Computed values

RuCs₂Cl₅Br in I4mm, neutral V_Ru center, 36-site supercell / HSE06 / net spin moment of the cell: 6 μB / largest spin moment on one atom: 1.650 μB
Na2FeBr4 in Cmmm / PBEsol+U / largest spin moment on one atom: 3.705 μB
CsKPdH₂ (cesium potassium palladium hydride) in I4mm / HSEsol / computed smallest direct gap: 1.942 eV
Mg2Pt9Sb in P4/mmm / HSE06 / density of states within about 0.4 eV of the Fermi level: 0.480 states/eV per atom
2H-CuYO₂ in P6₃/mmc, Li_Cu center, site fraction 1/8 / PET-OMat-S (machine-learned potential) / substitution energy: -1.97 eV
InCu₃Ga₄O₈ (indium copper gallium oxide) in Pmm2 / LDA / computed gap between filled and empty levels: 0.000 eV
Pt₇Ni₂ intermetallic in P3̄1m, (112̄0) slab, 4.7 Å thick film / r2SCAN / net magnetic moment: 0.34 μB/atom
reidite (zirconium silicate) / PBEsol / computed widest gap near the Fermi level: 4.251 eV / computed gap between filled and empty levels: 4.251 eV; vs observed: ZrSiO4 (I41/amd): band gap = 7.1 eV (estimate from synchrotron-excited luminescence spectra)
Ti3Sb in Pm-3m, (111) surface, 7.1 Å film / PET-OMAD-S (machine-learned potential) / surface energy: 1.43 J/m2
Ag₂Cu₂In intermetallic in R3̄m, (101̄1) slab, 7.5 Å thick film / PBEsol / surface energy: 0.71 J/m2
BaSrZn₂SiSn in P3m1 / PBEsol / density of states within about 0.2 eV of the Fermi level: 0.278 states/eV per atom / shear modulus (Hill average): 29.93 GPa / Young's modulus (Hill average): 73.78 GPa / elastic constant C11: 100.5 GPa / elastic constant C12: 28.07 GPa / elastic constant C13: 29.62 GPa
Pd6Au5In in Immm / r2SCAN / volume: 16.4 Å³/atom
HfTa₅Mo₄ intermetallic in P4/mmm, (101) slab, 12.6 Å thick film / MS-B86bl / work function: 3.58 eV
CaLaPdAg intermetallic in Pm / r2SCAN+SOC / computed band gap: 0.00 eV
Ir2RhPt in P4/mmm, neutral Pt-on-Ir antisite, 32-atom cell / HSE12s / density of states within about 0.4 eV of the Fermi level: 0.991 states/eV per atom
TiNbAlC (titanium niobium aluminum carbide) in P3̄m1, Ta_Ti center, site fraction 1/8 / r2SCAN (remark: doubtful) / substitution energy: 0.15 eV